We ran MACE-MPA-0 (machine-learned potential) on CuIn2Te4 (I-4) and found that its C44 is 12.66 GPa, its Poisson's ratio (Voigt–Reuss–Hill average) is 0.306, its polycrystalline longitudinal sound velocity is 2.487 km/s, its polycrystalline transverse sound velocity is 1.315 km/s and its Debye temperature from elastic wave velocities is 135.3 K.
When Cd₃Hg₃SSe₅ (#156) is calculated with PBEsol, the density is 6.737 g/cm3, the average nearest-neighbor distance is 2.621 Å, the a-axis length is 4.296 Å, the unit-cell parameter c is 21.06 Å and the average of the 4 shortest interatomic distances from the Hg site is 2.642 Å.
We ran PBEsol on PbCd2SeTe2 (Cm) (remark: doubtful) and found that its mean clamped-ion dielectric constant is 9.619 and its direction-averaged n(0) is 3.101.
We ran PBE on RuCoNiSi₆ (#107) (P = 6 GPa) and found that its theoretical band gap is 0.0 eV.
When Mg₃CdO₄ (#221) (+2% isotropic strain within the (001) plane) is calculated with PBEsol (remark: without LO-TO splitting), the highest phonon wavenumber at q = 0 (without LO–TO splitting) is 602 cm⁻¹.
We ran PET-OMat-S (machine-learned potential) on MnFe₅ (#10) (+0.5% isotropic strain within the (010) plane) and found that its strain-induced change in total energy is 0.534 meV atom⁻¹ and its mean biaxial stress (tension positive) is 1.507 GPa.
We ran PBE on Bi2Te (P-3m1) (-0.75% biaxial strain in the (0001) plane) and found that its a-axis length is 4.404 Å, its unit-cell parameter c is 25.19 Å, its density is 8.565 g/cm3, its average nearest-neighbor distance is 3.136 Å, its shortest bond length from Bi to its first coordination sphere is 3.096 Å and its longest Bi–neighbour distance in the first coordination sphere is 3.477 Å.
We ran WC on Pb₂ZnH₆ (#139) (remark: doubtful: it includes the strain energy of another functional's geometry) and found that its formation energy from the elements is 0.3 eV/atom.
When AuInSn₂ (#164) is calculated with PET-MAD-S 1.6 (machine-learned potential), the lowest zone-center optical phonon frequency (negative if imaginary) is 58.49 cm⁻¹.
When B1 PbSe (-1% isotropic strain within the (111) plane) is calculated with LDA, the strain-induced change in total energy is 1.438 meV atom⁻¹ and the mean biaxial stress (tension positive) is -0.795 GPa.
We ran GFN1-xTB (tight binding) on a sheet of NbWS4 (+0.8% biaxial strain in its plane) and found that its density of states N(E) averaged over approximately EF ± 0.2 eV is 0.831 states/eV per atom, its strain-induced change in total energy is 1.549 meV atom⁻¹ and its average in-plane stress σ2D (+ tensile, − compressive) is 0.776 N/m.
We ran r²SCAN on Sr₂ZrHfO₆ (#123) and found that its electron effective mass is 0.52 m0.
We ran PET-OMat-S+D3(BJ) (machine-learned potential) on LaOI (P4/nmm) and found that its average volume per atom is 26 Å^3/atom. Measurements on it find a volume of 26.12 Å³/atom (diffraction).
We ran LDA on Cd₅S₂Se₂Te (#44) (remark: doubtful) and found that its directionally averaged hole effective mass (harmonic mean) is 0.434 m0.
When In5AlP5As (P3m1) (+2.4% uniaxial strain along [1-100], other dimensions held) is calculated with r²SCAN, the directionally averaged hole effective mass (harmonic mean) is 0.190 m0, the strain-induced change in total energy is 5.437 meV atom⁻¹ and the uniaxial stress (tension positive) is 2.826 GPa.
We ran PBEsol on TiIrSi2 (Pmmm) and found that its formation energy from the elements is -0.6 eV/atom.
When gamma-TiFeH₂ (#65) is calculated with CHGNet 0.3.0 (machine-learned potential), the average volume per atom is 7 Å^3/atom. Measurements on TiFeH2 (P2/m) find a volume of 7.78 Å³/atom (diffraction).
We ran LDA on Y₂HfSiO₇ (#8) (+1% [001] uniaxial strain) and found that its strain-induced change in total energy is 0.357 meV atom⁻¹ and its uniaxial stress (tension positive) is 0.951 GPa.
We ran r²SCAN on Cd₂Zn₂S₃Te (#47) and found that its formation energy from the elements is -0.5 eV/atom.
We ran PET-OMat-S (machine-learned potential) on Ni2InSb (P21) (remark: doubtful: it relaxed to a cell whose proportions differ from the given one's by over 8%) and found that its formation energy from the elements is 0.0 eV/atom.
When B1 ScN (shear strain of +1.12% between the [110] and [001] directions) is calculated with PBEsol, the lowest zone-center optical phonon frequency (negative if imaginary) is 301.2 cm⁻¹.
When BiMn2SbO6 (Cm) is calculated with vdW-DF, the net magnetization is 0.8 Bohr magnetons per atom.
When In₄P₂AsSb (#115) (+1.5% isotropic strain within the (001) plane) is calculated with HSE06, the theoretical band gap is 0.4 eV.
We ran PBEsol on NaH₂As₃O₉ (#2) (-0.5% isotropic strain within the (001) plane) and found that its electron effective mass is 0.50 m0.
When VSSe (#187) is calculated with PBE+D3(BJ), the average volume per atom is 17 Å^3/atom.
We ran HSE06@PBE on Bi2STe2 (R3m) and found that its theoretical smallest direct gap is 0.941 eV. Experiment gives Bi2STe2 (R-3m) a band gap of 0.22 eV (polycrystal, from the Seebeck coefficient against temperature).
We ran PBE on ZrTi₃O₈ (#47) and found that its theoretical band gap is 1.9 eV.
We ran PBEsol on ThB₁₂ (#225) (P = 2.5 GPa) and found that its density of states N(E) averaged over approximately EF ± 0.4 eV is 0.128 states/eV per atom.
We ran PBEsol on PbAl2TiO6 (P4/mmm) (remark: doubtful) and found that its electron effective mass is 1.13 m0.
We ran PBEsol on Cu₆Hg₃As₄S₁₂ (#146) and found that its a-axis length is 13.63 Å, its unit-cell parameter c is 9.248 Å, its density is 5.581 g/cm3, its average nearest-neighbor distance is 2.299 Å, its shortest bond length from S to its first coordination sphere is 2.239 Å and its longest S–neighbour distance in the first coordination sphere is 2.563 Å. In experiments on it, a = 13.75, c = 9.36 Å (diffraction) and the density is 5.5 g/cm³ (aktashite).
We ran PBEsol on GaZn₂ (#139) and found that its average volume per atom is 15 Å^3/atom.
When PdPt2NiSi4 (Pm) (+4.5% shear strain between [001] and [100]) is calculated with r2SCAN+rVV10, the density of states N(E) averaged over approximately EF ± 0.2 eV is 0.261 states/eV per atom.